When orthorhombic zirconia (ZrO2) [Pnma] is calculated with r²SCAN, the V/N is 21.2 A^3/atom. In the lab, ZrO2 (P21/c) shows a volume of 11.88 Å³/atom (diffraction).